| crystal | space group | system | measured | functional | remark | result |
|---|---|---|---|---|---|---|
| SnHf5N8 | R-3m | - | - | DFT-LDA | - | computed bandgap 1.3 eV |
| ordered Cd$_{0.5}$Zn$_{0.5}$O | P3m1 | -0.75% biaxial strain in the (0001) plane | - | PET-OMat-S+D3(BJ) (machine-learned potential) | - | strain-induced change in total energy 0.731 meV atom⁻¹; average in-plane stress (σ$_{xx}$ + σ$_{yy}$)/2 (tensile > 0) -1.097 GPa |
| CeB$_{6}$ | Pm$\bar{3}$m | +1% uniaxial strain along [111] | unstrained CeB6 (CaB6 type, Pm-3m): ordered moment = 0.7 μB (for Ce, 1.3 K) | GGA-PBE | - | max. atomic spin moment m$_{s}$ 0.693 μ_B; strain-induced change in total energy 0.542 meV atom⁻¹; σ$_{uniaxial}$ (tensile > 0) 1.814 GPa |
| ordered LiTa$_{0.5}$Nb$_{0.5}$O$_{3}$ | C2/c | - | - | r²SCAN | doubtful: it includes the strain energy of another functional's geometry | E − E(C2 ordering) 0.310 meV atom⁻¹ |
| delta-HfN | - | - | C11 = 679 GPa (rock salt) | GGA-PBE | doubtful | elastic stiffness constant C$_{11}$ 578.9 GPa |
| ordered Ca$_{0.5}$Sr$_{0.5}$ZrO$_{3}$ | P4/mmm | - | - | rigid-ion Morse (force field) | - | atomic volume 14 A^3/atom |
| diamond-structure Pb | - | - | - | LAK | without LO-TO splitting | highest Γ-point phonon frequency 97 cm⁻¹ |
| CsBe$_{2}$BO$_{3}$F$_{2}$ | R32 | - | - | SevenNet-l3i5 (machine-learned potential) | - | formation energy from the elements -2.9 eV/atom |
| HfSn$_{3}$O$_{8}$ | Pm | +1.6% uniaxial strain along [100] | - | GGA-PBE | - | longest center-to-vertex distance in the O coordination polyhedron 2.156 Å; mean transverse strain ε$_{trans}$ -0.062 % |
| GaAlNSb | R3m | at 2 GPa | - | PBE+D3(BJ) | - | a 3.118 Å; lattice constant c 24.67 Å; mass density 5.577 g cm⁻³; avg. NN distance r$_{NN}$ 2.106 Å; d$_{min}$(Sb–first shell) 2.705 Å; longest center-to-vertex distance in the Sb coordination polyhedron 2.705 Å |
| Mo2S3Se | P3m1 | - | Mo2S3Se (alloy, P63/mmc): optical gap = 1.79 eV (1 layer, photoluminescence) | GFN1-xTB (tight binding) | doubtful: it relaxed to a cell whose proportions differ from the given one's by over 8% | computed bandgap 0.8 eV |
| SnGe | I-4m2 | - | - | MACE-MPA-0 (machine-learned potential) | - | formation energy from the elements 0.2 eV/atom |
| Li$_{2}$H$_{2}$NCl | Pm | - | - | GGA-PBE | - | mass density 1.710 g cm⁻³; avg. NN distance r$_{NN}$ 1.619 Å; a 3.442 Å; lattice constant b 2.896 Å; lattice constant c 6.367 Å; conventional unit cell angle β 90.75 deg |
| ordered Ta$_{0.5}$Nb$_{0.5}$VO$_{5}$ | P4 | +2.25% shear strain between [100] and [001] | - | PET-OMAD-S (machine-learned potential) | - | strain-induced change in total energy 0.728 meV atom⁻¹; τ 0.791 GPa |
| 6H-SiC | - | started as P63mc | volume = 10.36 Å³/atom (6-layer polytype, diffraction) | PET-OMAD-S+D3(BJ) (machine-learned potential) | - | atomic volume 10 A^3/atom |
| AgNO$_{3}$ | R3m | - | - | GGA-PBEsol | - | computed smallest direct gap 2.043 eV |
| CsKSnCl$_{6}$ | F$\bar{4}$3m | -0.8% uniaxial strain along [001] | - | GGA-PBE | - | atomic volume 32 A^3/atom |
| B2 MgRh | - | - | - | GGA-PBE | doubtful | DOS within ~0.2 eV of E$_{F}$ 0.636 states/eV per atom |
| Be$_{2}$GaN$_{2}$Cl | P$\bar{6}$m2 | - | - | GGA-PBE | - | formation energy from the elements -0.4 eV/atom |
| ScSbO$_{4}$ | I$\bar{4}$ | - | - | GGA-PBEsol | - | computed bandgap 3.6 eV |
| Fe$_{3}$AsO$_{7}$ | R3m | on the lattice of Fe3PO7 | - | GGA-PBE | - | DOS within ~0.4 eV of E$_{F}$ 0.398 states/eV per atom; spin polarization near E$_{F}$ -6.07 %; max. atomic spin moment m$_{s}$ 3.993 μ_B |
| Sr$_{2}$CdP$_{2}$ | Ibam | - | - | GGA-PBE | - | atomic volume 28 A^3/atom |
| Co$_{2}$PtNiSi$_{4}$ | Pm | - | - | GGA-PBE | - | formation energy from the elements -0.6 eV/atom |
| SbSe$_{3}$ | P4/mmm | - | - | GGA-PBE | - | bulk modulus B$_{0}$ 55 GPa |
| HfSe$_{2}$ | - | two-dimensional (2D) nanosheet, +4% biaxial strain in its plane | - | HSE | - | CBM depth below vacuum 4.6 eV |
| ordered ZnS$_{0.75}$Te$_{0.25}$ | Cm | - | - | TASK | - | effective mass of electrons 0.25 mₑ |
| GeSSe | C2 | - | - | DFT-LDA | - | computed bandgap 1.3 eV |
| MoTeO4 | Cmmm | - | - | DFT-LDA | - | net spin moment 0.3 μB/atom |
| HgFe$_{2}$S$_{4}$ | Fd$\bar{3}$m | - | - | GGA-PBEsol | - | net spin moment 0.3 μB/atom |
| RuIr | P3m1 | - | - | GGA-PBE | - | DOS within ~0.2 eV of E$_{F}$ 0.876 states/eV per atom |
| Pb$_{2}$ZrGeO$_{6}$ | Amm2 | -1.2% biaxial strain in the (100) plane | - | GGA-PBE | - | atomic volume 14 A^3/atom |
| LaYAl$_{2}$O$_{6}$ | I$\bar{4}$2m | at 4.5 GPa | - | GGA-PBE | - | orientationally averaged effective hole mass (harmonic average) 1.052 mₑ |